DFT results

r2SCAN+rVV10 run on Bi2CrIrO6 (P4mm) (remark: doubtful) finished: near-Fermi-level density of states (DOS, window half-width ≈ 0.2 eV) = 0.111 states/eV per atom, spin polarization near the Fermi level = 42.80 %
r2SCAN meta-GGA run on SnAs2S2Te2 (I-4m2), on the lattice of SnSb2S2Te2 finished: near-Fermi-level density of states (DOS, window half-width ≈ 0.2 eV) = 0.596 states/eV per atom
DFT (PBEsol) run on PbGe₂C (No. 160), -0.8% equibiaxial strain in (112̄0) finished: near-Fermi-level density of states (DOS, window half-width ≈ 0.2 eV) = 0.102 states/eV per atom, strain energy E_s = 1.396 meV atom⁻¹, mean in-plane stress σ_∥ (positive = tensile) = -1.290 GPa
DFT (PBE) run on B2 NiAl (Pm-3m) finished: near-Fermi-level density of states (DOS, window half-width ≈ 0.2 eV) = 0.428 states/eV per atom, ⟨v_F⟩ = 7.203 10⁵ m/s, G_VRH = 71.16 GPa, Young's modulus E in the Hill approximation = 186.1 GPa, single-crystal elastic constant C11 = 205.2 GPa, single-crystal elastic constant C12 = 138.7 GPa; vs expt.: shear modulus = 71.5 GPa (B2, 298 K), Young's modulus = 188 GPa, C11 = 204.6 GPa (single crystal), C12 = 137 GPa
DFT (PBE) run on cubic perovskite CoSrO₃ (No. 221), (001) in-plane biaxial strain of -3%, no out-of-plane cell relaxation finished: near-Fermi-level density of states (DOS, window half-width ≈ 0.2 eV) = 0.614 states/eV per atom, spin polarization near the Fermi level = -75.37 %, largest on-site spin moment = 1.852 μ_B; vs expt.: unstrained CoSrO3 (cubic perovskite, Pm-3m): ordered moment = 2.1 μB (polycrystal, for Co, electrochemical synthesis)
WC run on CdNi₄Ge (No. 187) finished: near-Fermi-level density of states (DOS, window half-width ≈ 0.2 eV) = 0.681 states/eV per atom
vdW-DF-cx run on ZrSeTe, sheet, +1.5% biaxial strain in its plane finished: near-Fermi-level density of states (DOS, window half-width ≈ 0.2 eV) = 0.163 states/eV per atom, strain energy E_s = 4.606 meV atom⁻¹, average in-plane stress (tensile positive) = 1.062 N/m
r2SCAN meta-GGA run on BaAu5 (P6/mmm), +4.5% uniaxial strain along [1-100], other dimensions held (remark: doubtful: the k-mesh, or the interpolation on it, may be too coarse) finished: near-Fermi-level density of states (DOS, window half-width ≈ 0.2 eV) = 0.445 states/eV per atom
DFT-LDA run on FeCo (No. 65) finished: near-Fermi-level density of states (DOS, window half-width ≈ 0.2 eV) = 0.860 states/eV per atom, ⟨v_F⟩ = 3.770 10⁵ m/s, spin polarization near the Fermi level = -65.48 %, largest on-site spin moment = 2.702 μ_B; vs expt.: FeCo (Pm-3m): ordered moment = 2.8 μB (for Fe, ordered alloy, approximate, neutron diffraction and magnetization)
LDA+U run on Nb₂PbBaO₆ (No. 123), in the BaPbTi₂O₆ lattice (remark: doubtful) finished: near-Fermi-level density of states (DOS, window half-width ≈ 0.2 eV) = 0.258 states/eV per atom
r2SCAN+rVV10 run on ZrBr (R-3m), +2.4% biaxial strain in the (0001) plane (remark: doubtful) finished: near-Fermi-level density of states (DOS, window half-width ≈ 0.2 eV) = 0.150 states/eV per atom
DFT (PBE) run on WGeSi (No. 107), -1.5% equibiaxial strain in (001) finished: near-Fermi-level density of states (DOS, window half-width ≈ 0.2 eV) = 0.186 states/eV per atom, ⟨v_F⟩ = 4.873 10⁵ m/s, strain energy E_s = 9.646 meV atom⁻¹, mean in-plane stress σ_∥ (positive = tensile) = -7.183 GPa
DFT (PBE) run on BiInAu₄ (No. 187), at a pressure of 8 GPa finished: near-Fermi-level density of states (DOS, window half-width ≈ 0.2 eV) = 0.337 states/eV per atom
revPBE run on Nb₃W (No. 51) finished: near-Fermi-level density of states (DOS, window half-width ≈ 0.2 eV) = 1.045 states/eV per atom
GFN1-xTB (tight binding) run on SnGe7 (P-43m) finished: near-Fermi-level density of states (DOS, window half-width ≈ 0.2 eV) = 0.043 states/eV per atom, G_VRH = 30.04 GPa, Young's modulus E in the Hill approximation = 78.77 GPa, single-crystal elastic constant C11 = 100.9 GPa, single-crystal elastic constant C12 = 53.77 GPa, single-crystal elastic constant C44 = 35.34 GPa
rSCAN run on ordered TiNb₀.₅Ta₀.₅Si₂ (No. 47), +1.6% equibiaxial strain in (010) finished: near-Fermi-level density of states (DOS, window half-width ≈ 0.2 eV) = 0.485 states/eV per atom